Calculated properties

1. La-Cu-Ga compound LaCu2Ga3 (P6/mmm): HSEsol (remark: without LO-TO splitting) top zone-centre optical mode 251 cm-1
2. CsRbPb2F6 (Pm): HSE (remark: without LO-TO splitting) top zone-centre optical mode 442 cm-1
3. AgBi3S6 (silver bismuth sulfide) (P-1), +1.6% strain applied along the [010] axis: DFT-LDA (remark: without LO-TO splitting) top zone-centre optical mode 339 cm-1
4. tetragonal SiS2, +0.5% strain applied along the [100] axis: r²SCAN (remark: without LO-TO splitting) top zone-centre optical mode 546 cm-1 [measured: unstrained SiS2 (bulk chain structure of edge-sharing tetrahedra, Ibam): highest zone-centre phonon = 630 cm⁻¹ (Raman)]